Simulation summary

Crystal & Space group & Case & Method & Remark & Result & lab value \\
\hline
TaWN2 & Pmm2 & -1.5% biaxial strain in the (100) plane & rev-vdW-DF2 & - & near-Fermi-level density of states (DOS, window half-width ≈ 0.2 eV) 0.393 states/eV per atom; Fermi-surface average of v$_{F}$ 5.334 10⁵ m/s; energy relative to the unstrained structure 11.55 meV per atom; average in-plane stress (tensile positive) -12.19 GPa & - \\
ordered InTe$_{0.5}$Se$_{0.5}$ & - & isolated sheet, isotropic in-plane strain of +2% & HSE06@PBE & doubtful & ionization potential 5.81 eV & - \\
monoclinic ordered Si$_{0.5}$Ge$_{2.5}$P$_{4}$ & Pm, monoclinic & - & PET-MAD-S 1.6 (machine-learned potential) & - & volume per atom 22.9 Å3/atom & - \\
MnSnO3 & R3c & at 2.5 GPa & CHGNet 0.3.0 (machine-learned potential) & - & volume per atom 12.1 Å3/atom & MnSnO3 (R-3) at ambient pressure: volume 12.02 Å³/atom (diffraction) \\
CsCl-type LiAu & Pm$\bar{3}$m, cubic & - & PBE+D3(BJ) & - & bulk modulus K 73 GPa & - \\
rhombohedral K$_{2}$Cd$_{3}$Ga$_{3}$ & R3m, rhombohedral & - & PET-MAD-S 1.6 (machine-learned potential) & - & volume per atom 24.8 Å3/atom & - \\
monoclinic BaGa$_{2}$As$_{2}$ & P2$_{1}$/c, monoclinic & - & PET-OMat-S (machine-learned potential) & - & ΔE$_{f}$ -0.64 eV/atom & - \\
monoclinic ordered In$_{0.25}$Ga$_{0.25}$Al$_{0.5}$Sb & Pm, monoclinic & - & PET-OMat-S (machine-learned potential) & - & bulk modulus K 44 GPa & - \\
rhombohedral Y$_{2}$Sc$_{2}$InN$_{5}$ & R3m, rhombohedral & (0001) in-plane biaxial strain of +1.5% & PBEsol & - & volume per atom 13.0 Å3/atom & - \\
rhombohedral ordered In$_{0.5}$Ga$_{0.5}$Se & R3m, rhombohedral & - & PBE0@PBE & doubtful: the step to a band edge, which was taken from another method's bands, may not hold here & calculated minimum direct band gap 1.223 eV & - \\
monoclinic ordered Sr$_{0.25}$Ca$_{0.75}$O & C2/m, monoclinic & - & rigid-ion Morse (force field) & - & volume per atom 14.4 Å3/atom & - \\
tetragonal ordered Ge$_{0.5}$Si$_{2.5}$N$_{4}$ & I$\bar{4}$, tetragonal & (100) in-plane biaxial strain of +1.5% & PBEsol & - & energy relative to the unstrained structure 4.744 meV per atom; average in-plane stress (tensile positive) 5.143 GPa & - \\
YNi3Al4O12 & Im-3 & - & PBE+U & - & volume per atom 9.2 Å3/atom & - \\
tetragonal KScSn$_{2}$O$_{6}$ & P4/mmm, tetragonal & - & PBE & - & lattice parameter a 4.033 Å; length of lattice vector c 8.136 Å; volumetric mass density 5.237 g cm⁻³; mean distance to the closest neighbouring atom 2.176 Å & - \\
orthorhombic ZrW$_{3}$Si$_{4}$ & Pmm2, orthorhombic & -0.5% uniaxial strain parallel to [010] & PBEsol & - & near-Fermi-level density of states (DOS, window half-width ≈ 0.2 eV) 0.423 states/eV per atom; energy relative to the unstrained structure 0.094 meV per atom; stress along the uniaxial loading direction (positive for tension) -0.505 GPa & - \\
LaYTa2S8 & Cm & - & PET-OMat-S (machine-learned potential) & - & volume per atom 23.9 Å3/atom & - \\
SnGeHf2O8 & Cmm2 & - & PBE & - & electron effective mass m* 0.40 m_0 & - \\
CaV2O4 & Pnma & - & r²SCAN & - & max. atomic spin moment m$_{s}$ 1.850 μB & ordered moment 1.06 μB (CaFe2O4 type, powder, for V, 4.2 K, neutron diffraction) \\
smithsonite (ZnCO$_{3}$) & - & - & PBE & - & volume per atom 9.8 Å3/atom & volume 9.39 Å³/atom (diffraction) \\
hexagonal ZrWSn$_{2}$S$_{4}$ & P$\bar{6}$m2, hexagonal & (0001) in-plane biaxial strain of +1.5% & LDA & - & near-Fermi-level density of states (DOS, window half-width ≈ 0.2 eV) 0.334 states/eV per atom & - \\
Ba2ZrPbO6 & P4/mmm & -2% uniaxial strain along [110] & PET-OMat-S+D3(BJ) (machine-learned potential) & - & energy relative to the unstrained structure 3.787 meV per atom; stress along the uniaxial loading direction (positive for tension) -3.946 GPa & - \\
orthorhombic ordered NbAs$_{0.5}$P$_{0.5}$ & Imm2, orthorhombic & +3% uniaxial strain parallel to [010] & r²SCAN & - & near-Fermi-level density of states (DOS, window half-width ≈ 0.2 eV) 0.155 states/eV per atom & - \\
Ge$_{2}$MnS$_{4}$ & - & isolated sheet & rev-vdW-DF2 & - & magnetic moment 0.39 Bohr magnetons per atom & - \\
InI & - & isolated sheet & r²SCAN & - & ΔE$_{f}$ -0.59 eV/atom & - \\
tetragonal PrAlSn & I4$_{1}$md, tetragonal & (001) in-plane biaxial strain of -1.5% & PBE & - & lattice parameter a 4.393 Å; length of lattice vector c 16.17 Å; volumetric mass density 6.101 g cm⁻³; mean distance to the closest neighbouring atom 2.865 Å; minimum first-shell distance around Al 2.611 Å; longest center-to-vertex distance in the Al coordination polyhedron 2.630 Å & - \\
ScAl3N4 & Pm & - & WC & doubtful: it includes the strain energy of another functional's geometry & ΔE$_{f}$ -1.48 eV/atom & - \\
Bi2Te3 & R-3m & +0.5% biaxial strain in the (0001) plane & GFN1-xTB (tight binding) & - & energy relative to the unstrained structure 0.225 meV per atom; average in-plane stress (tensile positive) 0.216 GPa & - \\
SnSi4C5 & I-4m2 & +1.5% biaxial strain in the (100) plane & GFN1-xTB (tight binding) & - & volume per atom 11.9 Å3/atom & - \\
orthorhombic WO$_{3}$ & Cmcm, orthorhombic & -3% strain along [100], no Poisson relaxation & r²SCAN & - & lowest optical phonon frequency at Γ (imaginary shown as negative) -89.49 cm⁻¹ & - \\
CrCoAs & P4/nmm & +1.5% biaxial strain in the (001) plane & PET-OMat-S (machine-learned potential) & - & volume per atom 13.4 Å3/atom & - \\
orthorhombic IrCuAl$_{4}$ & Cmmm, orthorhombic & - & PBE & - & volume per atom 16.9 Å3/atom & - \\
high-temperature clinoenstatite (MgSiO$_{3}$) & - & -0.5% uniaxial strain parallel to [100] & PBE & - & lattice parameter a 10.13 Å; unit-cell parameter b 8.852 Å; length of lattice vector c 5.366 Å; volumetric mass density 3.000 g cm⁻³; mean distance to the closest neighbouring atom 1.710 Å; minimum first-shell distance around O 1.607 Å & unstrained MgSiO3 (enstatite, Pbca): density 3.25 g/cm³ \\